{"formula": "potassium tetrachlorozincate (K2ZnCl4)", "sg": "Pna2_1", "case": "(0 1 0)-oriented surface, terminated by K over 2 Cl, from the bulk band edges", "xc": "r²SCAN+rVV10", "valence band maximum below the vacuum level [eV]": 6.7}
{"formula": "Bi2NiTiO6(11-20)", "sg": "R3", "case": "terminated by 2 O over O, from the bulk band edges", "xc": "HSE06", "valence band maximum below the vacuum level [eV]": 7.2}
{"formula": "MgCdTeSe(10-14)", "sg": "R3m", "case": "terminated by Mg over Se, from the bulk band edges", "xc": "r²SCAN+rVV10", "valence band maximum below the vacuum level [eV]": 5.3}
{"formula": "Cu2MgSiSeS3(0 0 1)", "sg": "Cm", "case": "terminated by half a layer of Cu over 2 S, from the bulk band edges", "xc": "HSE06", "valence band maximum below the vacuum level [eV]": 5.5}
{"formula": "CoSeO4·5H2O", "sg": "P-1", "case": "(011) surface, ending in O (out of OH2) over 2 H (out of OH2) and H, from the bulk band edges", "xc": "HSE06", "valence band maximum below the vacuum level [eV]": 7.3}
{"formula": "KLi2BO3(0 1 1)", "sg": "Pnma", "case": "terminated by K over Li and O, from the bulk band edges", "xc": "HSE06", "valence band maximum below the vacuum level [eV]": 3.6}
{"formula": "Ge4SeS3", "sg": "Pm", "case": "(103) surface, ending in Ge over 2 S, from the bulk band edges", "xc": "r²SCAN+rVV10", "valence band maximum below the vacuum level [eV]": 4.8}
{"formula": "Rb2NaMnO4", "sg": "P21/m", "case": "(010) surface, ending in O over Rb2NaMnO2, from the bulk band edges", "xc": "HSE06", "valence band maximum below the vacuum level [eV]": 5.8}
{"formula": "HgP2(1 0 0)", "sg": "Pna2_1", "case": "terminated by Hg over P, from the bulk band edges", "xc": "HSE06", "valence band maximum below the vacuum level [eV]": 5.1}
{"formula": "paralstonite barium calcium carbonate(11-22)", "case": "terminated by O over 2 O, O, O and CaC, from the bulk band edges", "xc": "r2SCAN", "valence band maximum below the vacuum level [eV]": 6.0}
{"formula": "CuAlSeS(1 1 0)", "sg": "Cc", "case": "terminated by Se over Al, from the bulk band edges", "xc": "r2SCAN", "valence band maximum below the vacuum level [eV]": 5.6}
{"formula": "GST124 (GeSb2Te4)", "sg": "Pbam", "case": "(1 0 0)-oriented surface, terminated by Sb over Te and Te, from the bulk band edges", "xc": "HSE06", "valence band maximum below the vacuum level [eV]": 4.5}
{"formula": "Bi4O7(1 1 0)", "sg": "P-1", "case": "terminated by Bi over O, from the bulk band edges", "xc": "r2SCAN", "valence band maximum below the vacuum level [eV]": 5.1}
{"formula": "lead aluminate (PbAl2O4)", "sg": "Ama2", "case": "(0 1 0)-oriented surface, terminated by half a layer of O over Pb, from the bulk band edges", "xc": "HSE06", "valence band maximum below the vacuum level [eV]": 7.3}
{"formula": "TiAuIn", "sg": "F-43m", "case": "(100) surface, ending in half a plane of Au over TiIn, from the bulk band edges", "xc": "HSE06", "valence band maximum below the vacuum level [eV]": 4.7}
{"formula": "BaPt2S3(1 0 0)", "sg": "P4_12_12", "case": "terminated by Pt over S, from the bulk band edges", "xc": "HSE06", "valence band maximum below the vacuum level [eV]": 5.0}
{"formula": "RuIn3(1 1 1)", "sg": "P4_2/mnm", "case": "terminated by 2 In over Ru, from the bulk band edges", "xc": "r2SCAN", "valence band maximum below the vacuum level [eV]": 4.3}
{"formula": "alpha-strontium pyrovanadate(0 0 1)", "sg": "P-1", "case": "terminated by O over SrO3, from the bulk band edges", "xc": "r2SCAN", "valence band maximum below the vacuum level [eV]": 6.7}
{"formula": "hexagonal sodium bismuthide(10-11)", "sg": "P6_3/mmc", "case": "terminated by Na over 2 Na, from the bulk band edges", "xc": "HSE06", "valence band maximum below the vacuum level [eV]": 3.0}
{"formula": "chalcopyrite BeGeAs2(1 0 1)", "case": "terminated by half a layer of As over Be, from the bulk band edges", "xc": "r2SCAN", "valence band maximum below the vacuum level [eV]": 4.7}
{"formula": "Mg3HgS4", "sg": "Pmn21", "case": "(100) surface, ending in Mg2S2 over MgHgS2, from the bulk band edges", "xc": "r2SCAN", "valence band maximum below the vacuum level [eV]": 6.5}
{"formula": "C5H16Cl2MgO9P2(1 -1 0)", "sg": "P-1", "case": "terminated by H (out of H2O3) over 2 H (out of H3Cl), H (out of HO), C (out of CHP2O), H (out of H2O), C (out of CH), 2 H (out of H2O2), C (out of CH), H (out of 3 H), CO, 2 H (out of 3 H), H (out of CH), 2 O (out of H2O2), H (out of CH), HO (out of H2O), HP2O (out of CHP2O), HOCl (out of H4OCl), HO3 (out of H2O3) and CCl, from the bulk band edges", "xc": "HSE06", "valence band maximum below the vacuum level [eV]": 7.1}
{"formula": "magnesium sesquicarbide (Mg2C3)", "sg": "Pnnm", "case": "(1 1 0)-oriented surface, terminated by Mg over C, from the bulk band edges", "xc": "HSE06", "valence band maximum below the vacuum level [eV]": 3.7}
{"formula": "ordered Hf0.5Zr0.5O2(1 1 1)", "sg": "P-1", "case": "terminated by O over O and O, from the bulk band edges", "xc": "r2SCAN", "valence band maximum below the vacuum level [eV]": 7.2}
{"formula": "wolframite-type magnesium molybdate(0 1 0)", "case": "terminated by 2 O over Mg, from the bulk band edges", "xc": "HSE06", "valence band maximum below the vacuum level [eV]": 7.8}
{"formula": "Bi14MoO24", "sg": "P1", "case": "(1-11) surface, ending in BiO over Bi2O3, from the bulk band edges", "xc": "HSE06", "valence band maximum below the vacuum level [eV]": 5.9}
{"formula": "BaAl2Sb2O7", "sg": "R32", "case": "(01-12) surface, ending in SbO over O, from the bulk band edges", "xc": "r2SCAN", "valence band maximum below the vacuum level [eV]": 6.1}
{"formula": "BaSrAg2P2(10-11)", "sg": "P-3m1", "case": "terminated by half a layer of Sr over Ag, from the bulk band edges", "xc": "HSE06", "valence band maximum below the vacuum level [eV]": 2.4}
{"formula": "LaMo2SbO9(1 0 -1)", "sg": "C2/c", "case": "terminated by Sb over half a layer of O, O, O, Mo, half a layer of O and MoO, from the bulk band edges", "xc": "r2SCAN", "valence band maximum below the vacuum level [eV]": 7.0}
{"formula": "Sn2S3", "sg": "P21/m", "case": "(100) surface, ending in Sn over S, from the bulk band edges", "xc": "HSE06", "valence band maximum below the vacuum level [eV]": 5.0, "experimental value": "Sn2S3 (Pnma): ionisation energy = 4.66 eV (single crystal, XPS valence band edge and secondary electron cutoff)"}
{"formula": "CsTmCdTe3(0 1 1)", "sg": "Cmcm", "case": "terminated by Cd over Te, from the bulk band edges", "xc": "r²SCAN+rVV10", "remark": "4f levels left out", "valence band maximum below the vacuum level [eV]": 4.8}
{"formula": "NaGdSe2(0001)", "sg": "R-3m", "case": "terminated by half a layer of Na over Se, from the bulk band edges", "xc": "r²SCAN+rVV10", "valence band maximum below the vacuum level [eV]": 3.5}